Computed values

CaWO$_{4}$ (space group I4$_{1}$/a) | PBE | frequency of the highest optical mode at Γ in the computed cell: 889.4 1/cm
Mg$_{3}$ZnO$_{4}$ (space group Pm-3m) | PBE | frequency of the highest optical mode at Γ in the computed cell: 505.6 1/cm | ΔH$_{mix}$ relative to MgO (Fm-3m) and ZnO (Fm-3m): -3.771 meV/atom
In$_{4}$As$_{3}$P (space group P-43m) | GFN1-xTB (tight binding) | frequency of the highest optical mode at Γ in the computed cell: 319.7 1/cm | ΔH$_{mix}$ relative to InAs (F-43m) and InP (F-43m): -18.67 meV/atom
MgZnSe$_{2}$ (space group P4/mmm) | PBE | frequency of the highest optical mode at Γ in the computed cell: 221.6 1/cm | ΔH$_{mix}$ relative to MgSe (Fm-3m) and ZnSe (Fm-3m): 11.15 meV/atom
HfSi$_{3}$O$_{8}$ (space group Immm) | r2SCAN | frequency of the highest optical mode at Γ in the computed cell: 963.4 1/cm
SiGe$_{7}$ (space group P-43m) | SevenNet-0 (machine-learned potential) | frequency of the highest optical mode at Γ in the computed cell: 292.7 1/cm | mixing enthalpy (reference states: Ge and Si, both in space group Fd-3m): -8.145 meV/atom
cubic double perovskite Sr$_{2}$NiWO$_{6}$ | r2SCAN | frequency of the highest optical mode at Γ in the computed cell: 864.7 1/cm | largest local spin magnetic moment μ$_{spin}$: 1.688 Bohr magnetons [lab value: Sr2NiWO6 (I4/m): ordered moment 1.9 μB (for Ni, give or take 0.2, at 1.5 K, by neutron diffraction, on a powder)]
Li$_{2}$TaNbO$_{6}$ (space group C2) | SevenNet-0 (machine-learned potential) | frequency of the highest optical mode at Γ in the computed cell: 732.3 1/cm
ScAlPb4Nb2O12 (space group Amm2) | MACE-MPA-0 (machine-learned potential) | frequency of the highest optical mode at Γ in the computed cell: 849.2 1/cm
Ba$_{6}$N$_{2}$AsP (space group Fm-3m) | r2SCAN | frequency of the highest optical mode at Γ in the computed cell: 376.9 1/cm
CsRbSnI$_{6}$ (space group F-43m) | PBEsol | frequency of the highest optical mode at Γ in the computed cell: 160.0 1/cm
Ti$_{2}$SnO$_{6}$ (space group C222) | SevenNet-0 (machine-learned potential) | frequency of the highest optical mode at Γ in the computed cell: 929.8 1/cm
ScF3 (space group R-3c) | PET-MAD-S 1.6 (machine-learned potential) | frequency of the highest optical mode at Γ in the computed cell: 631.4 1/cm
La2AlGaO6 (space group R-3) | PBEsol | frequency of the highest optical mode at Γ in the computed cell: 729.1 1/cm
Rb$_{3}$AgCr$_{2}$O$_{8}$ (space group P-3m1) | PBE | frequency of the highest optical mode at Γ in the computed cell: 950.0 1/cm
HfZrTi2O8 (space group I-4) | PBE | frequency of the highest optical mode at Γ in the computed cell: 751.0 1/cm
Ge2N2O (space group Cmc21) | MACE-MPA-0 (machine-learned potential) | frequency of the highest optical mode at Γ in the computed cell: 782.5 1/cm
Cu$_{4}$SO (space group P-43m) | r2SCAN | frequency of the highest optical mode at Γ in the computed cell: 597.2 1/cm | Poisson's ratio from the Hill-averaged bulk and shear moduli: 0.487 | longitudinal acoustic velocity (polycrystalline average): 4.330 km s⁻¹ | transverse sound velocity v$_{t}$ of the polycrystalline aggregate: 0.689 km s⁻¹ | Debye temperature (elastic): 93.41 K
AlB2P3 (space group Cmc21) | PBE | frequency of the highest optical mode at Γ in the computed cell: 740.3 1/cm | ΔH$_{mix}$ relative to BP (P63mc) and AlP (P63mc): 144.5 meV/atom
LiAgFeNi$_{3}$O$_{8}$ (space group R3m) | MACE-MPA-0 (machine-learned potential) | frequency of the highest optical mode at Γ in the computed cell: 513.7 1/cm
ZnCd$_{3}$Te$_{4}$ (space group P-43m) | MACE-MPA-0 (machine-learned potential) | frequency of the highest optical mode at Γ in the computed cell: 147.1 1/cm | ΔH$_{mix}$ relative to ZnTe (F-43m) and CdTe (F-43m): 7.043 meV/atom
Mg$_{2}$AlTaO$_{6}$ (space group Fm-3m) | MACE-MPA-0 (machine-learned potential) | frequency of the highest optical mode at Γ in the computed cell: 928.8 1/cm
Hg4Te3Se (space group P-43m) | PBEsol | frequency of the highest optical mode at Γ in the computed cell: 150.0 1/cm | ΔH$_{mix}$ relative to HgTe (F-43m) and HgSe (F-43m): 8.095 meV/atom
Na$_{2}$Bi$_{2}$Se$_{3}$S (space group Imm2) | SevenNet-l3i5 (machine-learned potential) | frequency of the highest optical mode at Γ in the computed cell: 179.3 1/cm